First-principles data

At the GGA-PBEsol level, MgTiSe3 in Cm shows a computed E_g of 0.00 eV.
At the GGA-PBE level, ErNiSn in Pnma shows a unit-cell edge length a of 7.060 Å, a b-axis length of 4.435 Å and a cell parameter along the c axis of 7.656 Å. Experiment gives ErNiSn (Pnma) a = 7.035, b = 4.437, c = 7.641 Å (diffraction, on the paper's own axes).
According to PW91, Ta2WCo9 in R3m (remark: doubtful: it includes the strain energy of another functional's geometry) has a formation energy per atom of -0.18 eV atom⁻¹.
According to MACE-MPA-0 (machine-learned potential), InAlAsP in P3m1 has a volume of 24.9 Å³/atom.
According to revTPSS, HfGeO4 in P-421m (biaxially strained by -1.2% in the (001) plane) has a harmonic average of the effective mass of holes over crystal directions of 1.827 m_0, a strain energy per atom of 3.963 meV/atom and an average of the two in-plane principal stresses (tension taken as positive) of -4.499 GPa.
At the PET-OMAD-S (machine-learned potential) level, NiAs-type AuSn shows a formation energy per atom of -0.20 eV atom⁻¹. Experimentally, AuSn (P63/mmc) has a formation enthalpy of -30.5 kJ/mol (hexagonal, 298 K).
At the GGA-PBE level, ScGaN2 in R-3m (uniaxial [0001] strain of -0.75%) shows a unit-cell edge length a of 3.146 Å, a cell parameter along the c axis of 14.84 Å, a D_calc of 5.589 g cm⁻³, a mean NN distance of 2.185 Å, a distance from nitrogen to the closest atom in its first coordination shell of 2.173 Å and a distance from nitrogen to the furthest atom in its first coordination sphere of 2.222 Å.
At the r²SCAN level, Ni2S3O9 in P63/m shows a largest on-site spin moment of 1.580 μB.
According to MACE-MPA-0 (machine-learned potential), Si2N2O in Cmc21 (+3% biaxial strain in the (001) plane) has a lowest q = 0 optical phonon frequency ν_opt (minus sign if imaginary) of 183.1 cm^-1.
According to LDA, GeGa2Te4 in I-4m2 (under 3 GPa pressure) has a mean density of states in a window of roughly ±0.2 eV centred on E_F of 0.559 states/eV per atom.
At the SevenNet-0 (machine-learned potential) level, ScAlO3 in Imma (remark: without LO-TO splitting) shows a maximum zone-center phonon frequency (no LO-TO splitting) of 752 cm^-1.
At the GGA-PBE level, PbTi2HfO6 in R32 shows a mean density of states in a window of roughly ±0.2 eV centred on E_F of 0.447 states/eV per atom, a degree of spin polarisation around E_F of 52.88 % and a largest on-site spin moment of 0.674 μB.
According to PBE+D3(BJ), orthorhombic LiInS2 has a computed smallest direct gap of 2.233 eV. In the lab, LiInS2 (Pna21) shows a band gap of 3.56 eV (295 K, optical transmittance).
At the PW91 level, L12 TaRh3 shows a computed E_g of 0.00 eV.
According to LDA, Ge3S2Se in P-3m1 has a computed E_g of 0.00 eV.
At the GGA-PBEsol level, α2-Ti3Ga (biaxially strained by -1.5% in the (0001) plane) (remark: without LO-TO splitting) shows a maximum zone-center phonon frequency (no LO-TO splitting) of 305 cm^-1.